SbAl4PAs4 (R3m) by r2SCAN meta-GGA => N(E) within ~0.2 eV of E_F 0.307 states/eV per atom
Co8TaY3 (R3m, rhombohedral) by SevenNet-l3i5 (machine-learned potential) => V/N 14.4 A^3/atom
InSeI (indium selenide iodide) (P3m1, trigonal) by rev-vdW-DF2 => directionally averaged hole effective mass (harmonic mean) 0.684 m0
Cu5PtCo (R3m, rhombohedral) by HSE06 hybrid DFT => N(E) within ~0.2 eV of E_F 0.295 states/eV per atom, spin polarisation of the electronic states near the Fermi level -17.27 %, maximum local spin moment 2.230 μB
Ge3Si3C4 (R3m, rhombohedral) by r2SCAN+rVV10 => unit-cell parameter a 2.912 Å, c-axis lattice parameter 53.62 Å, volumetric mass density 4.430 g/cm^3, nearest-neighbor distance averaged over all atoms 1.975 Å, shortest C–neighbor distance in the first coordination shell 1.753 Å, maximum first-shell bond length around carbon 1.977 Å
VPdAu6 (C2/m) by r2SCAN meta-GGA => magnetic moment per atom 0.36 μB/atom
GaAl6ScN8 (P3m1, trigonal) by DD-RSH-CAM => computed bandgap energy 4.87 eV
B2 MgLa (Pm-3m) by r2SCAN meta-GGA => V/N 31.5 A^3/atom; vs experiment: volume = 31.05 Å³/atom (diffraction)
SrRuO3 (monostrontium ruthenate) (P6_3mc, hexagonal) by DFT-LDA (remark: doubtful: it includes the strain energy of another functional's geometry) => formation enthalpy -2.09 eV atom⁻¹
Ti3Te4 (R-3, rhombohedral), biaxial ε_∥ = -1%, (0001) plane by HSE06 hybrid DFT => strain energy E_s 0.593 meV atom⁻¹, average of the two in-plane principal stresses (tension taken as positive) -0.287 GPa
CoFe2 (P-3m1, trigonal), biaxial ε_∥ = -2.4%, (0001) plane by WC => magnetic moment per atom 2.19 μB/atom
Sn4MgS5 (I4/m, tetragonal) by MACE-MPA-0 (machine-learned potential) => V/N 24.3 A^3/atom
MnRbCs2O4 (Imm2, orthorhombic), ferromagnetic alignment by LDA+U => V/N 20.8 A^3/atom
BeGeN2 (I-42d, tetragonal) by r2SCAN meta-GGA => V/N 9.2 A^3/atom
BiYLa2O4Te2 (Amm2, orthorhombic), under uniaxial strain of -3% in the [010] direction, other dimensions fixed by OFR2 => computed bandgap energy 1.30 eV
AgCo3Ru (R3m, rhombohedral), under an applied pressure of 8 GPa by rSCAN => N(E) within ~0.2 eV of E_F 0.826 states/eV per atom, spin polarisation of the electronic states near the Fermi level -34.62 %, maximum local spin moment 1.973 μB